Calculations on GaGe3N5 (space group Pna2_1, No. 33) with r²SCAN yield a calculated minimum direct band gap of 2.61 eV.

With HSE06, we obtain for BeAl2O4 (space group P-3m1, No. 164) a calculated minimum direct band gap of 8.37 eV. When BeAl2O4 (Pnma) is measured, the band gap is 9.0 eV (single crystal, 300 K, estimate from VUV reflection and luminescence excitation spectra).

Calculations on AlN (space group F-43m) with r²SCAN yield a calculated minimum direct band gap of 4.84 eV. When AlN (F-43m) is measured, the smallest direct gap is 5.93 eV (film, spectroscopic ellipsometry).

With HSE06+D3, we obtain for AlTiSe3 (space group P21/m) a calculated minimum direct band gap of 0.88 eV and a mass density of 4.73 g/cm3.

Calculations on La2YRhO6 (space group Pc) with r²SCAN yield a calculated minimum direct band gap of 1.79 eV.

Calculations on CaCr2Te4 (space group Fd-3m, No. 227) with HSE06 yield a calculated minimum direct band gap of 1.41 eV.

With HSE06, we obtain for Ca2Mn2P3H (space group Cmcm, No. 63) a calculated minimum direct band gap of 2.24 eV.

Calculations on K4LiInSn3 (space group Cc, No. 9) with HSE06 yield a calculated minimum direct band gap of 0.95 eV and a calculated E_gap with SO coupling of 0.94 eV.

Calculations on SrCaAlNbO6 (space group R3, No. 146) with HSE06 yield a calculated minimum direct band gap of 4.85 eV.

Calculations on Mn3Te2Cl4 (space group Pnnm, No. 58) with HSE06+D3 yield a calculated minimum direct band gap of 1.82 eV and a mass density of 4.36 g/cm3.

Calculations on YPdF7 (space group P2_1, No. 4) with HSE06 yield a calculated minimum direct band gap of 4.05 eV.

Calculations on Si2CNF (space group P3m1) with HSE06 yield a calculated minimum direct band gap of 5.08 eV.

With r²SCAN+rVV10, we obtain for YSe2F (space group P2_1/c, No. 14) a calculated minimum direct band gap of 0.68 eV.

With HSE06, we obtain for Li25MnO13 (space group C2/m, No. 12) a calculated minimum direct band gap of 2.30 eV, a mass density of 2.21 g/cm3 and a formation energy with respect to competing phases of 71 meV per atom.

Calculations on LiInSe2 (space group R-3m, No. 166) with HSE06 yield a calculated minimum direct band gap of 1.89 eV, a mass density of 5.39 g/cm3 and a formation energy with respect to competing phases of 91 meV per atom. Measurements on LiInSe2 (Pna21) find a band gap of 2.83 eV (298 K). Measurements on LiInSe2 (orthorhombic, Pna21) find a density of 4.47 g/cm³.

With HSE06, we obtain for BaAl2O(BO3)2 (space group R32, No. 155) a calculated minimum direct band gap of 6.45 eV. Experimentally, it has an optical gap of 6.19 eV.

With r²SCAN+rVV10, we obtain for ZnGaPO (space group Pna2_1, No. 33) a calculated minimum direct band gap of 1.24 eV.

Calculations on CdGeN2 (space group Pna2_1, No. 33) with HSE06 yield a calculated minimum direct band gap of 2.26 eV.

Calculations on Al2S3 (space group Pnma, No. 62) with r²SCAN yield a calculated minimum direct band gap of 3.67 eV. Experiment gives Al2S3 (α, P61) a band gap of 4.1 eV (300 K).

Calculations on Cs3Bi2CuS5 (space group R3m) with r²SCANh yield a calculated minimum direct band gap of 0.89 eV, a mass density of 5.40 g/cm3 and a formation energy with respect to competing phases of 36 meV per atom.

With HSE06, we obtain for Mn6TeO12 (space group R-3, No. 148) a calculated minimum direct band gap of 2.17 eV.

With r²SCAN, we obtain for GeSi2N4 (space group Cc, No. 9) a calculated minimum direct band gap of 4.50 eV.

Calculations on Cs2Zn3Sn2 (space group R-3m) with HSE06 yield a calculated minimum direct band gap of 1.32 eV and a calculated E_gap with SO coupling of 1.33 eV.

Calculations on Sc2O3 (space group R-3, No. 148) (non-spin-polarized) with r²SCAN+U yield a calculated minimum direct band gap of 4.79 eV. As measured, Sc2O3 (Ia-3) has an optical gap of 5.65 eV (polycrystal, Tauc analysis of the UV absorption edge).

With HSE06, we obtain for AgIn2AsS2 (space group I-4m2, No. 119) a calculated minimum direct band gap of 0.80 eV.

With HSE06, we obtain for K10LaSi3O12(NO3) (space group R3) a calculated minimum direct band gap of 3.01 eV and a calculated E_gap with SO coupling of 3.01 eV.

Calculations on HgBH4 (space group P4_2/mnm, No. 136) with HSE06 yield a calculated minimum direct band gap of 4.42 eV.

Calculations on Ag2Cu2SeO5 (space group P21) with r²SCAN+rVV10 yield a calculated minimum direct band gap of 0.43 eV.

Calculations on NiBF6 (space group P-1, No. 2) with r²SCAN+U yield a calculated minimum direct band gap of 1.62 eV.

With r²SCAN+U, we obtain for FeAlO3 (space group C2/m, No. 12) a calculated minimum direct band gap of 3.05 eV.

With HSE06, we obtain for MgBeH4 (space group Pnma, No. 62) a calculated minimum direct band gap of 5.48 eV.

With r²SCAN+U, we obtain for Ca4NiO5 (space group Imm2, No. 44) a calculated minimum direct band gap of 3.23 eV.